Simulation summary

Task: estimate the DFT (LDA) result for AlAsBSb (R3m, No. 160).
Answer: calculated band gap Eg 0.0 eV

When GeTe (Fm-3m) is measured, the volume is 26.81 Å³/atom (diffraction).
Q: What does DFT (LDA) give for alpha-GeTe (R3m)?
A: The volume is 26 A^3/atom.

Task: estimate the MACE-MPA-0 (machine-learned potential) result for CrN3TiZr (P3m1, No. 156).
Answer: E_f -1.3 eV atom⁻¹

Q: What does DFT-r2SCAN give for As2Cu3I2Ta (Cmm2, No. 35) ((010)-plane biaxial strain: -0.75%)?
A: The calculated band gap Eg is 0.6 eV.

Q: What does DFT-PBEsol give for GaInN2 (P3m1, No. 156) (shear strain of +3.6% between the [0001] and [1-100] directions)?
A: The lowest q = 0 optical phonon frequency ν_opt (minus sign if imaginary) is 104.4 cm⁻¹.

Task: estimate the revPBE result for CuNa2O4Sb (P-6m2, No. 187).
Answer: N(E) within ~0.2 eV of EF 0.260 states/eV per atom

In the lab, Bi2O3 (P21/c) shows a formation enthalpy of -138 kcal/mol, or -1.2 eV/atom (298 K).
Q: What does MS2 give for β-Bi2O3 (remark: doubtful: it includes the strain energy of another functional's geometry)?
A: The E_f is -1.2 eV atom⁻¹.

Task: estimate the r2SCAN+D3(BJ) result for F4Si (I4/mmm, No. 139) (at 2 GPa).
Answer: mh* (harmonic average over directions) 2.155 mₑ